First-principles data

Formula & Symmetry & Theory & Remark & V/N [Å^3/atom] & measured \\
\hline
SiGeO4 & I-4 & PBEsol & - & 15.5 & - \\
Zr$_6$RuTeSe & P$\bar{6}$ & PET-OMat-S (machine-learned potential) & - & 20.9 & - \\
Pt$_2$Pd$_2$Ni$_5$ & C2/m & PET-OMat-S (machine-learned potential) & - & 13.0 & - \\
GaBNP & C2/m & SevenNet-l3i5+D3(BJ) (machine-learned potential) & - & 12.6 & - \\
Mo$_7$WCr & Fmm2 & PBEsol & - & 14.9 & - \\
Ti$_5$PdSb$_2$ & I4/mcm & r²SCAN & - & 17.8 & - \\
CaLaNi$_4$Ge$_2$ & P$\bar{6}$m2 & PBEsol & - & 17.3 & - \\
indium monosulfide & P$\bar{1}$ & SevenNet-0+D3(BJ) (machine-learned potential) & - & 23.2 & InS (Pnnm): volume 23.29 Å³/atom (diffraction) \\
Ru$_3$RhAl$_4$ & I4/mmm & r²SCAN+D3(BJ) & - & 13.0 & - \\
CaMn$_2$Bi$_2$ & P2$_1$/m & SevenNet-l3i5 (machine-learned potential) & not the ground state & 25.4 & - \\
HfZrTaSe$_6$ & R3 & r²SCAN+D3(BJ) & - & 24.0 & - \\
Ti4CuNiAl6 & P-3m1 & PBEsol & - & 14.7 & - \\